Nb6HfC2N5 [Imm2] by SOGGA (remark: doubtful: it includes the strain energy of another functional's geometry) -> E_form -1.16 eV atom⁻¹
Y3Ir [Cmcm] by r2SCAN -> E_form -0.60 eV atom⁻¹
SnLi2F6 [R3] by HSE06 -> E_form -2.83 eV atom⁻¹
V2GaAlO8 [Cm] by PBEsol -> E_form -2.43 eV atom⁻¹
Mg2RhAl [P63/mmc] by HSE06 -> E_form -0.58 eV atom⁻¹
Au7Mn5 [C2/m] by r2SCAN -> E_form -0.28 eV atom⁻¹
HfZrTiN3 [P21/m] by PBEsol -> E_form -1.94 eV atom⁻¹
Hf3Ta3GeSi2 [P-62m] by HSE06 (remark: doubtful: it includes the strain energy of another functional's geometry) -> E_form -0.49 eV atom⁻¹
rhombohedral TiBaO3 by r2SCAN+D3(BJ)-ATM -> E_form -3.46 eV atom⁻¹; vs measured: TiBaO3 (P4mm): formation enthalpy = -1660 kJ/mol (298 K, Barin's thermochemical tables)
K2CdSiSe4 [I-42m] by PET-MAD-S 1.6 (machine-learned potential) -> E_form -0.91 eV atom⁻¹
Ti5Rh3 [Im-3m] by mBEEF -> E_form -0.70 eV atom⁻¹
Sr2MgSO6 [Fm-3m] by SevenNet-0 (machine-learned potential) -> E_form -2.11 eV atom⁻¹
Sn2SiSe3S [Cm], Cm order with 39% unlike pairs by r2SCAN -> E_form -0.45 eV atom⁻¹
Nb2W2CN [P3m1] by MS2 (remark: doubtful: it includes the strain energy of another functional's geometry) -> E_form -0.30 eV atom⁻¹
In2GaBP4 [I-42m] by r2SCAN -> E_form -0.26 eV atom⁻¹
Ga2Al2InSb5 [P1] by PBEsol -> E_form -0.10 eV atom⁻¹